Task: estimate the HSE06 result for stishovite (silica).
Answer: calculated energy gap 7.66 eV
Experiment gives it an optical gap of 8.75 eV (single crystal, 290 K, optical absorption threshold).

Q: What does r²SCAN give for a (20-21) slab of Ca2Co12P7 [No. 174]?
A: The γ_surf is 1.85 J/m2.

Task: estimate the r²SCAN result for Al8CeFe2 [No. 55].
Answer: formation energy from the elements -0.35 eV/atom

Q: What does r²SCAN give for double perovskite La2LiO6Ru?
A: The formation energy from the elements is -2.73 eV/atom.

Task: estimate the HSE06 result for BaCu2O2 [I41/amd].
Answer: formation energy from the elements -1.42 eV/atom

Q: What does a fit to the RPA's screening (on r²SCAN's bands) give for BeCaO2 [No. 152]?
A: The screening parameter is 1.47 Å⁻¹.

Task: estimate the r²SCAN+rVV10 result for a (001) slab of P4Rb2SiZn3 [No. 72] (remark: may be polar).
Answer: γ_surf 1.02 J/m2

Task: estimate the r²SCAN result for Ac5Sn4 [No. 64].
Answer: largest atomic magnetic moment 0.09 Bohr magnetons, magnetisation μ_0M 0.03 T and magnitude of the spin polarization at the Fermi level 36 %

Q: What does r²SCAN+rVV10 give for a (10-12) slab of Fe4HfTa [No. 164]?
A: The γ_surf is 3.21 J/m2.

Task: estimate the r²SCAN result for pyroxene-type BiGaO3.
Answer: largest principal value of the lattice thermal conductivity tensor at room temperature calculated with the r²SCAN functional 4.01 W/(m·K)

Q: What does r²SCAN with the gap of HSE06, with independent particles give for LiMn3O6 [No. 8]?
A: The optical constant k of the film at 248 nm is 1.12 and the refractive index n of the film at 248 nm is 2.85.

Task: estimate the r²SCAN+rVV10 result for Ag2GeHgTe4 [No. 121].
Answer: atomic volume 31.6 Å³/atom

Task: estimate the r²SCAN result for a (101) slab of AgCa3Sn3 [No. 44].
Answer: γ_surf 0.76 J/m2

Task: estimate the vdW-DF-cx result for SeTaTi [No. 129].
Answer: total magnetic moment per atom 0.00 μB/atom

Task: estimate the r²SCAN+rVV10 result for YCu2Ge2 [I4/mmm].
Answer: crystal density 7.27 g/cm^3, signed distance to the hull of all other phases (positive above) -52 meV/atom, cohesive energy 4.72 eV/atom and DOS at E_F 0.22 per eV per atom

Q: What does r²SCAN+U give for MgMnO6Ti2 [No. 146]?
A: The total magnetic moment per atom is 0.00 μB/atom.

Task: estimate the PBEsol result for InNZr3 [No. 221].
Answer: K_0 151 GPa

Task: estimate the phonons alone in r²SCAN, at 300 K result for Au3Te2Tl2 [No. 199].
Answer: r2SCAN electron mean free path at room temperature 5.5 nm

Task: estimate the r²SCAN+rVV10 result for NaSiSrZn3 [No. 69].
Answer: crystal density 4.18 g/cm^3, signed distance to the hull of all other phases (positive above) 195 meV/atom, cohesive energy 2.27 eV/atom and DOS at E_F 0.50 per eV per atom

Q: What does r²SCAN give for CHf2Tl MAX phase?
A: The formation energy from the elements is -0.72 eV/atom.

Task: estimate the r²SCAN result for CuMnSb2 [No. 164].
Answer: avg. imaginary dielectric constant from band-to-band transitions (800–2500 nm) 45.3, average C_abs/V of a small sphere in water (λ = 700–1350 nm) 3.8 μm² per μm³ and average C_abs/V of a small sphere in water (λ = 400–700 nm) 16.5 μm² per μm³

Q: What does r²SCAN give for the (100) surface of TaVCo4 [F-43m]?
A: The work function is 4.08 eV.

Q: What does r²SCAN+rVV10 give for the (10-12) surface of BaGa12O19 [P63/mmc]?
A: The VBM depth below vacuum is 5.20 eV.

Task: estimate the r²SCAN result for PtZnGe [F-43m].
Answer: rigidity modulus 16 GPa and E 47 GPa

Q: What does r²SCAN+U with the gap of HSE06, with independent particles give for AsLiNiO4 [No. 74]?
A: The optical constant k of the film at 248 nm is 0.02 and the refractive index n of the film at 248 nm is 2.26.

Task: estimate the r²SCAN+rVV10 result for 1T-molybdenum disulfide.
Answer: a-axis plasma frequency 3.81 eV, ħω_p,b 3.81 eV, plasma energy along the c direction 1.96 eV and highest Drude plasma frequency along any direction 3.81 eV

Q: What does Ziman's formula (on r²SCAN's electron-phonon coupling, with PBEsol's spin-orbit correction) give for C3Hf2Nb [No. 164]?
A: The d ln ρ_e-ph/dT at room temperature (r2SCAN, SOC-corrected where applicable) is 0.446 % per K.

Q: What does r²SCAN give for Be3Pd2Rh [No. 164]?
A: The crystal density is 8.73 g/cm^3, the signed distance to the hull of all other phases (positive above) is 0 meV/atom, the cohesive energy is 4.83 eV/atom and the DOS at E_F is 0.11 per eV per atom.

Task: estimate the HSEsol result for sodium oxide [No. 225].
Answer: calculated lowest direct bandgap 3.53 eV, crystal density 2.53 g/cm^3 and signed distance to the hull of all other phases (positive above) -349 meV/atom
In the lab, it shows a density of 2.39 g/cm³ (fluorite, X-ray).

Task: estimate the r²SCAN result for La4Zn2O [I4/mmm].
Answer: total magnetic moment per atom 0.00 μB/atom

Q: What does r²SCAN give for OZnZr3 [No. 63]?
A: The K_0 is 143 GPa.

Task: estimate the r²SCAN+rVV10 result for AsGe2Hg2P3 [No. 5].
Answer: calculated lowest direct bandgap 0.16 eV